trigonal K$_{2}$CsAt$_{3}$ (space group P$\bar{3}$m1, #164) by LDA (remark: doubtful: it includes the strain energy of another functional's geometry) => enthalpy of formation -1.51 eV per atom
monoclinic potassium lanthanum fluoride K$_{3}$LaF$_{6}$ (space group C2/m, #12) by r²SCAN => enthalpy of formation -3.51 eV per atom
rhombohedral intermetallic SrPdNiZn (space group R3m, #160) by r²SCAN => enthalpy of formation -0.37 eV per atom
monoclinic AlKSeS (space group C2, #5) by PBEsol => enthalpy of formation -1.19 eV per atom
trigonal ruthenium cobalt lead oxide RuCoPbO$_{6}$ (space group P312, #149) by HSE06 (remark: doubtful: it includes the strain energy of another functional's geometry) => enthalpy of formation -0.86 eV per atom
Ca4ZnCu5Al2 (space group Amm2) by HSE06 => enthalpy of formation -0.19 eV per atom
tetragonal ruthenium monoboride (RuB) (space group I4$_{1}$md, #109) by r²SCAN => enthalpy of formation -0.27 eV per atom
orthorhombic ordered Hf$_{2}$Te$_{0.25}$Se$_{0.25}$S$_{0.5}$ (space group Imm2, #44) by r²SCAN+SOC (remark: doubtful: it includes the strain energy of another functional's geometry) => enthalpy of formation -0.92 eV per atom
tetragonal intermetallic BaMgAg (space group P4/nmm, #129) by HSE06 (remark: doubtful: it includes the strain energy of another functional's geometry) => enthalpy of formation -0.19 eV per atom
orthorhombic hafnium titanium silicide HfTiSi (space group Pnma, #62) by optB88-vdW (remark: doubtful: it includes the strain energy of another functional's geometry) => enthalpy of formation -0.67 eV per atom
monoclinic ordered MoS$_{1.25}$Se$_{0.5}$Te$_{0.25}$ (space group Pm, #6), free-standing 2D crystal, 1 monolayer by r²SCAN+D3(BJ)-ATM+SOC => enthalpy of formation -0.82 eV per atom
W8Ru6CoNi (space group Cmmm) by r²SCAN => enthalpy of formation 0.09 eV per atom
hexagonal ordered ZnW$_{0.5}$Mo$_{0.5}$N$_{2}$ (space group P$\bar{6}$m2, #187) by rev-vdW-DF2 (remark: doubtful: it includes the strain energy of another functional's geometry) => enthalpy of formation -0.47 eV per atom
monoclinic titanium vanadium molybdenum carbide Ti$_{3}$VMoC$_{5}$ (space group Cm, #8) by r²SCAN => enthalpy of formation -0.78 eV per atom
tetragonal intermetallic Co$_{4}$Cu (space group I4/m, #87) by r²SCAN+rVV10 (remark: doubtful: it includes the strain energy of another functional's geometry) => enthalpy of formation 0.07 eV per atom
rhombohedral ordered Cd$_{0.2}$Zn$_{0.8}$Se$_{0.8}$Te$_{0.2}$ (space group R3m, #160) by r²SCAN+SOC (remark: doubtful: it includes the strain energy of another functional's geometry) => enthalpy of formation -0.72 eV per atom
orthorhombic magnesium aluminum telluride MgAl$_{2}$Te$_{4}$ (space group Ama2, #40) by r²SCAN => enthalpy of formation -0.68 eV per atom
Na4InBr5 (space group I4/m) by PET-MAD-S 1.6+D3(BJ) (machine-learned potential) => enthalpy of formation -1.72 eV per atom
hexagonal ordered Sr$_{0.5}$Ca$_{0.5}$Cu$_{2}$Al$_{3}$ (space group P6/mmm, #191) by PBEsol+D3(BJ) (remark: doubtful: it includes the strain energy of another functional's geometry) => enthalpy of formation -0.28 eV per atom
tetragonal intermetallic Mg$_{4}$ScZn$_{5}$ (space group P4/mmm, #123) by AM05 (remark: doubtful: it includes the strain energy of another functional's geometry) => enthalpy of formation -0.07 eV per atom
LaScZnIn (space group P42/mmc) by HSE06 => enthalpy of formation -0.34 eV per atom
orthorhombic Al$_{4}$InCd$_{3}$Sc$_{4}$Ag$_{4}$ (space group Immm, #71) by PBEsol => enthalpy of formation -0.27 eV per atom
monoclinic rubidium lithium zinc oxide RbLiZnO$_{2}$ (space group C2/m, #12) by SevenNet-0 (machine-learned potential) => enthalpy of formation -1.53 eV per atom
Ta5Ga3 (space group I4/mcm) by rev-vdW-DF2 (remark: doubtful: it includes the strain energy of another functional's geometry) => enthalpy of formation -0.24 eV per atom [lab value: formation enthalpy -226.4 kJ/mol (powder, direct synthesis calorimetry at 1373 K)]
ordered ScAgTiSe₃.₅S₀.₅ (space group Cm) by PBEsol => enthalpy of formation -1.10 eV per atom
Zr3Rh2PdAlIn2 (space group Amm2) by PBEsol => enthalpy of formation -0.75 eV per atom
MgAu2F8 (space group C2/m) by rVV10 => enthalpy of formation -1.82 eV per atom
orthorhombic intermetallic FeRh$_{2}$Al$_{8}$ (space group Immm, #71) by HSE06 (remark: not the ground state; doubtful: it includes the strain energy of another functional's geometry) => enthalpy of formation -0.60 eV per atom
triclinic ordered Mo$_{0.5}$W$_{1.5}$OsTe$_{4}$ (space group P1, #1) by HSE06 => enthalpy of formation -0.23 eV per atom
monoclinic CrVCl$_{4}$I$_{2}$ (space group C2/m, #12) by rVV10 (remark: not the ground state) => enthalpy of formation -1.15 eV per atom
hexagonal intermetallic Mg$_{2}$RuGa (space group P6$_{3}$/mmc, #194) by PBEsol => enthalpy of formation -0.17 eV per atom
orthorhombic SRO (SrRuO$_{3}$) (space group Imma, #74) by r²SCAN => enthalpy of formation -2.09 eV per atom